According to HSE06 hybrid DFT, Mg2PbAs2O8 (space group R-3, rhombohedral) has a calculated direct band gap of 5.646 eV.
At the SevenNet-l3i5 (machine-learned potential) level, ordered Sn0.1875Ge0.75Si0.0625 (space group R3m, rhombohedral) (biaxial ε_∥ = -0.8%, (0001) plane) shows an E_strain of 0.936 meV atom⁻¹ and a direction-averaged in-plane stress σ_ip (positive for tension) of -0.736 GPa.
According to HISS, PtU2C2 (space group I4/mmm, tetragonal) has a calculated band gap E_g of 0.00 eV. Experimentally, it has a band gap of 0 eV (a metal, no gap).
According to r2SCAN meta-GGA, Sr2MnGe2OS6 (space group P-421m) (spins ferromagnetic) has a unit-cell edge length a of 9.541 Å, a unit-cell edge length c of 6.219 Å, a crystallographic density D_x of 3.425 g/cc and a mean nearest-neighbour (NN) spacing of 2.230 Å. Experiment gives Sr2MnGe2OS6 (tetragonal, P-421m) a density of 3.45 g/cm³ (X-ray density). Experiment gives Sr2MnGe2OS6 (P-421m) a = 9.521, c = 6.2 Å (295 K, powder X-ray diffraction).
At the r2SCAN meta-GGA level, Ag4LaBa3 (space group R-3m, rhombohedral) shows a density of electronic states g(E) within roughly 0.2 eV on either side of the Fermi level of 0.918 states/eV per atom.
At the r²SCAN+rVV10 level, NiTiSi3 (space group Cmmm, orthorhombic) shows an E_f of -0.44 eV atom⁻¹.
According to r2SCAN meta-GGA, Na2LiF4 (space group Fd-3m, cubic) has an E_f of -2.46 eV atom⁻¹.
According to DFT (PBEsol), SnAg2SiTe4 (space group P1, triclinic) (under uniaxial strain of +1.5% in the [010] direction) has a distance from Te to its farthest first-shell neighbor of 3.221 Å and an avg. transverse strain ε_T of -0.497 %.
At the HISS level, Ag2F3 (space group P4/mmm) (remark: doubtful: the run may have ended in a false, metastable or unconverged electronic or spin state) shows a density of electronic states g(E) within roughly 0.2 eV on either side of the Fermi level of 0.238 states/eV per atom.
At the r²SCAN+rVV10 level, RuMnBr6 (space group C2/m, monoclinic) (constrained to the CuRuBr6 lattice) shows a density of electronic states g(E) within roughly 0.2 eV on either side of the Fermi level of 0.404 states/eV per atom, a spin polarisation in the vicinity of the Fermi level of -13.61 % and a largest single-site spin moment (m_max) of 4.375 μB.
At the AK13 level, WInN3 (space group Pmc2_1, orthorhombic) (biaxial ε_∥ = +3%, (001) plane) shows an absorption edge at α = 10 μm⁻¹ of 2.164 eV, a reflectance R at λ = 589 nm of 36.56 %, a 589 nm refractive index of 4.013, a k (589 nm) of 0.414, a 193 nm refractive index of 1.865 and a k (193 nm) of 1.631.
At the r2SCAN meta-GGA level, AgPAsN (space group C2, monoclinic) shows a unit-cell edge length a of 7.979 Å, a cell length b of 8.605 Å, a unit-cell edge length c of 4.959 Å, a crystallographic density D_x of 5.671 g/cc and a mean nearest-neighbour (NN) spacing of 2.031 Å.
At the HSE06 hybrid DFT level, PbZnMg (space group P6_3/mmc, hexagonal) shows a lowest Γ-point phonon frequency excluding acoustic modes (imaginary reported as negative) of 22.07 cm⁻¹.
At the PET-OMAD-S (machine-learned potential) level, VYSrBaO6 (space group I-4, tetragonal) (remark: without LO-TO splitting) shows a highest optical phonon frequency at Γ of 768 cm⁻¹.
According to DFT (PBEsol), SnAgBaNaS4 (space group I-4, tetragonal) has a low-frequency dielectric constant of 12.3.
At the TM level, strontium metavanadate (space group P-31m, trigonal) shows a volume per atom of 12.8 Å³ per atom. As measured, SrV2O6 (Pnma) has a volume of 12.49 Å³/atom (diffraction).
According to PET-OMat-S (machine-learned potential), Li8Ni (space group I4/mmm, tetragonal) has an elastic tensor component C44 of 12.12 GPa, a ν_VRH of 0.310, a longitudinal sound velocity v_l (polycrystalline) of 4.860 km/s, an isotropic aggregate V_S of 2.550 km/s and a θ_D from the mean sound velocity of 331.7 K.
According to DFT (PBEsol), GaAl3BAs5 (space group R3m) (R3m order with 7% unlike pairs) has a volume per atom of 21.1 Å³ per atom.
According to HSE06 hybrid DFT, ordered Hg0.4Zn0.6Te (space group R3m, rhombohedral) has an E_f of -0.46 eV atom⁻¹.
According to optPBE-vdW, Si4CSn2Ge (space group P1, triclinic) (Cm chemical order, 67% hetero-pairs) (remark: doubtful: it includes the strain energy of another functional's geometry) has a relative energy taking the Cm atomic ordering with 100% unlike-species pairs as zero of -2.844 meV atom⁻¹.
According to GFN1-xTB (tight binding), CuAu-ordered In0.5Ga0.5P (biaxial ε_∥ = +1.2%, (001) plane) has a volume per atom of 24.3 Å³ per atom.
At the MACE-MPA-0 (machine-learned potential) level, Cu5Rh (space group P-3m1, trigonal) shows an E_f of 0.03 eV atom⁻¹.
According to DFT (PBEsol), RuWSc (space group Imma, orthorhombic) has a crystallographic density D_x of 10.79 g/cc, a unit-cell edge length a of 5.214 Å, a cell length b of 5.492 Å and an average distance from the Ru site to its 12 nearest neighbors of 2.844 Å.
At the BEEF-vdW level, Ga2Cu2AgAu2 (space group C2/m, monoclinic) (remark: doubtful: it includes the strain energy of another functional's geometry) shows an E_f of -0.04 eV atom⁻¹.
At the MACE-MPA-0+D3(BJ) (machine-learned potential) level, SiCl4 (space group I-43m) shows a volume per atom of 35.6 Å³ per atom.
At the r2SCAN meta-GGA level, VCo (space group Pm-3m) (+3% uniaxial strain along [111], other dimensions held) shows a density of electronic states g(E) within roughly 0.2 eV on either side of the Fermi level of 0.513 states/eV per atom, an avg. Fermi velocity v_F of 2.987 10⁵ m/s, a spin polarisation in the vicinity of the Fermi level of 69.84 %, a largest single-site spin moment (m_max) of 1.585 μB, an orbital magnetic moment μ_L of the most magnetic species of 0.043 μB and an E_strain of 11.57 meV atom⁻¹.
According to PET-MAD-S 1.6 (machine-learned potential), Ir7Sn (space group Fm-3m) (+1.6% uniaxial strain along [110]) has an E_strain of 4.652 meV atom⁻¹ and a uniaxial stress (+ tensile, − compressive) of 6.101 GPa.
According to r2SCAN meta-GGA, TiYCl6 (space group Fm-3m, cubic) has a density of electronic states g(E) within roughly 0.2 eV on either side of the Fermi level of 0.751 states/eV per atom, a spin polarisation in the vicinity of the Fermi level of 100 % and a largest single-site spin moment (m_max) of 0.884 μB.
According to B1WC, CuCsF6 (space group R-3, rhombohedral) has a calculated direct band gap of 2.522 eV.
At the WC level, Pd2Cr (space group Fmmm, orthorhombic) shows a density of electronic states g(E) within roughly 0.4 eV on either side of the Fermi level of 0.843 states/eV per atom and a largest single-site spin moment (m_max) of 2.383 μB.
At the rev-vdW-DF2 level, SnPtSe3 (space group C2/m, monoclinic) (+3.6% shear, axes [100] and [010]) shows a directionally averaged hole effective mass (harmonic mean) of 1.306 m_0, an E_strain of 0.723 meV atom⁻¹ and a shear stress τ of 0.241 GPa.
At the r²SCAN+rVV10 level, GaInAsSb (space group P4/mmm, tetragonal) (at 0.5 GPa) shows a density of electronic states g(E) within roughly 0.2 eV on either side of the Fermi level of 0.530 states/eV per atom and an avg. Fermi velocity v_F of 8.344 10⁵ m/s.